Formula & Space group & System & Method & Remark & Result & measured \\
\hline
RbSO4F & P-1 & P substituting for S, 25% P & DD-r2SCANH & doubtful & calculated largest energy gap near the Fermi level 5.244 eV & - \\
Na2TlInS4 & P2/m & Se substituting for S (next to 2 In, 3 Na and 1 Tl), 1 in 16 & B3LYP+SOC & - & calculated largest energy gap near the Fermi level 1.787 eV; calculated electronic gap between occupied and empty levels 1.787 eV & - \\
Ga$_{5}$In$_{2}$Sb$_{7}$ & I$\bar{4}$m2, tetragonal & - & HISS & - & calculated largest energy gap near the Fermi level 0.777 eV; calculated electronic gap between occupied and empty levels 0.777 eV & - \\
K$_{6}$MnTe$_{4}$ & P6$_{3}$mc, hexagonal & - & GGA-PBEsol & - & calculated largest energy gap near the Fermi level 1.343 eV; calculated electronic gap between occupied and empty levels 1.343 eV & - \\
carbon (C) & Fd$\bar{3}$m, cubic & substitutional bromine atom, on 1 of 54 sublattice sites & r2SCAN+rVV10 & - & calculated largest energy gap near the Fermi level 2.192 eV; calculated electronic gap between occupied and empty levels 0.000 eV & undoped C (diamond, Fd-3m): band gap = 5.47 eV \\
Al$_{5}$As$_{2}$P$_{3}$ & C2, monoclinic & neutral phosphorus vacancy (site 1 of 2), periodic cell with 30 atoms & evGW0@r2SCAN & doubtful & calculated largest energy gap near the Fermi level 0.996 eV & - \\
LiFeAl2O6 & C2/m & - & HSE06 & not the ground state & calculated largest energy gap near the Fermi level 2.669 eV; calculated electronic gap between occupied and empty levels 2.669 eV; maximum spin magnetic moment on a single atom 2.848 μ_B & - \\
La$_{4}$SSe$_{5}$ & Immm, orthorhombic & neutral lanthanum vacancy (next to 6 Se), periodic cell with 30 atoms & B1WC & - & calculated largest energy gap near the Fermi level 1.013 eV; calculated electronic gap between occupied and empty levels 0.000 eV & - \\